GGA-PBEsol gives rhombohedral Co2Ni3Pt2(11-20) [R-3m, #166] (film thickness 6.5 Å) a net magnetic moment μ of 0.96 μB/atom.
r²SCAN predicts that trigonal BaF6V2 [P-31m, #162] (remark: not the ground state) has a net magnetic moment μ of 0.67 μB/atom.
r²SCAN gives β-BFe a net magnetic moment μ of 0.92 μB/atom. Measurements on BFe (Pnma) find a saturation moment per atom of 0.549 μB (powder, magnetometry).
GGA-PBEsol gives rhombohedral GeMn3 [R-3m, #166] a net magnetic moment μ of 1.25 μB/atom. In experiments on GeMn3 (D0_22, I4/mmm), the saturation moment per atom is 0.23 μB (298 K, composition Mn3.4Ge).
LDA predicts that monoclinic O7Sc2V2(010) [C2/m, #12] (film thickness 13.3 Å) has a net magnetic moment μ of 0.18 μB/atom.
WC gives a film with its surfaces parallel to the (10-11) planes of Cr6Ta7 (thickness ≈ 8 Å, Co substituted for the outermost Cr) a net magnetic moment μ of 0.05 μB/atom.
r²SCAN gives rhombohedral Ag2Al2Co(11-20) [R3m, #160] (film thickness 4.2 Å) a net magnetic moment μ of 0.37 μB/atom.
optB88-vdW predicts that inverse Heusler AlCoFe2(110) (film thickness 9.9 Å) has a net magnetic moment μ of 1.33 μB/atom.
AM05 gives a film with its surfaces parallel to the (100) planes of F6MnNaRb2 (thickness ≈ 12 Å, Br substituted for the outermost F) a net magnetic moment μ of 0.42 μB/atom.
N12 gives L12 Fe3Pt [Pm-3m] a net magnetic moment μ of 2.08 μB/atom. In the lab, it shows a saturation moment per atom of 2.2 μB (Cu3Au (L1_2) type, ordered, extrapolated to 0 K, magnetization).
LDA gives the (10-11) surface of Co [P6/mmm] (9.8 Å film) a net magnetic moment μ of 1.64 μB/atom.
LDA predicts that tetragonal Co2SnTi(110) [P4/mmm, #123] (film thickness 8.7 Å) (remark: doubtful) has a net magnetic moment μ of 0.00 μB/atom.